First-principles data

Compound & Symmetry & Case & Theory & Result & lab value \\
\hline
K2Sr2Ir2O9 & P-3m1 & - & DFT (r2SCAN) & net magnetic moment μ 0.00 Bohr magnetons per atom & - \\
LaBeB & P-6m2 & - & DFT (r2SCAN) & maximum magnetic moment on an individual atom 0.16 μB; J_s 0.03 T; Fermi-level spin polarization magnitude 52 %; magnetic energy difference ΔE = E_other − E_FM (lowest-energy other order) 27 meV per magnetic atom & - \\
CdFeF4 & I4/mcm & - & r2SCAN+U & atomic volume 12.3 A^3/atom & - \\
YRe4B4 & P42/nmc & - & DFT (r2SCAN) & net magnetic moment μ 0.00 Bohr magnetons per atom & - \\
cryolite-type Na3CuF6 & P2_1/c & - & DFT (r2SCAN) & crystallographic density D_x 3.43 g/cm³; ΔE vs. competing phases -60 meV/atom; cohesive energy E_c 3.77 eV/atom & - \\
ZrPd3Cd2 & P-3m1 & (0001) facet, same facet, different termination & DFT (r2SCAN) & surface energy γ 1.10 J/m2 & - \\
NaAlGe & P4/nmm & - & DFT-PBE & atomic volume 21.7 A^3/atom & volume = 21.46 Å³/atom (diffraction) \\
BeSc(OH)5 & Cc & - & r2SCAN+rVV10 & atomic volume 8.1 A^3/atom & - \\